Simulation summary

Within r2SCAN+rVV10, C (space group Fd-3m) is found to have a shear modulus of 550 GPa and a Young's modulus of 1175 GPa. Measurements on it find a shear modulus of 532.6 GPa (diamond, single crystal, GHz-ultrasonic interferometry) and a Young's modulus of 1200 GPa (diamond, approximate value). Within r2SCAN+rVV10, C29H4 (space group P-1, no. 2) is found to have a shear modulus of 110 GPa and a Young's modulus of 263 GPa. Within r²SCAN, BaYAlTiO6 (space group Cm, no. 8) is found to have a shear modulus of 104 GPa and a Young's modulus of 261 GPa. Within r2SCAN+rVV10, CaHfS3 (space group Pnma) is found to have a shear modulus of 46 GPa and a Young's modulus of 115 GPa. Within r²SCAN, V6CoAl (space group Pm-3) is found to have a shear modulus of 92 GPa and a Young's modulus of 240 GPa. paracelsian (BaAl2Si2O8) was studied in r²SCAN, where its shear modulus equals 39 GPa and its Young's modulus equals 98 GPa. In experiments on BaAl2Si2O8 (celsian, C2/c), the Young's modulus is 100 GPa (ceramic). Ta3WRe2C (space group Fd-3m, no. 227) was studied in r²SCAN, where its shear modulus equals 129 GPa and its Young's modulus equals 340 GPa. Within r²SCAN, Pd5TlGe (space group P4/mmm) is found to have a shear modulus of 49 GPa and a Young's modulus of 132 GPa. YAlTeO6 (space group P312, no. 149) was studied in r²SCAN, where its shear modulus equals 86 GPa and its Young's modulus equals 219 GPa. Within r2SCAN+U, Na4Li2Fe3(PO4)4 (space group P-1, no. 2) is found to have a shear modulus of 42 GPa and a Young's modulus of 107 GPa. Within r²SCAN, ScVN2 (space group P6_3/mmc, no. 194) is found to have a shear modulus of 197 GPa and a Young's modulus of 477 GPa. Within r²SCAN, WRe9Ru2Os3 (space group P-62m, no. 189) is found to have a shear modulus of 198 GPa and a Young's modulus of 507 GPa. Cu3TiTa3O11 (space group P6_322, no. 182) was studied in r2SCAN+U, where its shear modulus equals 42 GPa and its Young's modulus equals 119 GPa. Ra3Ba3IrAu (space group R3, no. 146) was studied in r²SCAN, where its shear modulus equals 5 GPa and its Young's modulus equals 13 GPa. LiTi2N3 (space group C2/c) was studied in r²SCAN, where its shear modulus equals 161.3 GPa and its Young's modulus equals 385 GPa. ordered Mg0.2Zn0.8O (space group I-4, no. 82) was studied in r²SCAN, where its shear modulus equals 43 GPa and its Young's modulus equals 117 GPa. Within r2SCAN+rVV10, MnNbTe (space group F-43m, no. 216) is found to have a shear modulus of 84 GPa and a Young's modulus of 218 GPa. MgSc3S4 (space group Pm-3m) was studied in r²SCAN, where its shear modulus equals 60 GPa and its Young's modulus equals 150 GPa. Be2SnGeP4 (space group I-4) was studied in r²SCAN, where its shear modulus equals 62 GPa and its Young's modulus equals 149 GPa. Ta2Cr4Si5 (space group Ibam, no. 72) was studied in GGA-PBEsol, where its shear modulus equals 137 GPa and its Young's modulus equals 343 GPa. Ra2Pd2Au (space group Cmcm, no. 63) was studied in r²SCAN, where its shear modulus equals 16 GPa and its Young's modulus equals 42 GPa. PbPoS3 (space group R3c, no. 161) was studied in r2SCAN+rVV10, where its shear modulus equals 13 GPa and its Young's modulus equals 34 GPa. Within r2SCAN+U, CoPtO3 (space group R-3, no. 148) is found to have a shear modulus of 62 GPa and a Young's modulus of 169 GPa. Ca3Y2Te3Se2 (space group R3m) was studied in r2SCAN+rVV10, where its shear modulus equals 32 GPa and its Young's modulus equals 80 GPa. Ca3Ta2Nb4O12 (space group Pmc2_1, no. 26) was studied in r²SCAN, where its shear modulus equals 85 GPa and its Young's modulus equals 218 GPa. Within GGA-PBEsol, BaPtSi2P (space group I4mm, no. 107) is found to have a shear modulus of 63 GPa and a Young's modulus of 156 GPa. Within r²SCAN, ScHfZrN3 (space group I4mm, no. 107) is found to have a shear modulus of 183 GPa and a Young's modulus of 442 GPa. Within r²SCAN, NbNiOs (space group Pnma, no. 62) is found to have a shear modulus of 101 GPa and a Young's modulus of 267 GPa. Within r2SCAN+rVV10, RbGaSb4 (space group Pnma, no. 62) is found to have a shear modulus of 18 GPa and a Young's modulus of 44 GPa. Within r2SCAN+rVV10, zinc-blende ZnS (space group F-43m, no. 216) is found to have a shear modulus of 35 GPa and a Young's modulus of 93 GPa. In the lab, ZnS (F-43m) shows a shear modulus of 31.2 GPa (β) and a Young's modulus of 74.5 GPa (zinc blende). Ba2OsO5 (space group Pnma, no. 62) (treated as non-magnetic) was studied in r²SCAN, where its shear modulus equals 46 GPa and its Young's modulus equals 119 GPa. delafossite CuFeO2 (space group R-3m, no. 166) was studied in r2SCAN+U, where its shear modulus equals 50 GPa and its Young's modulus equals 135 GPa.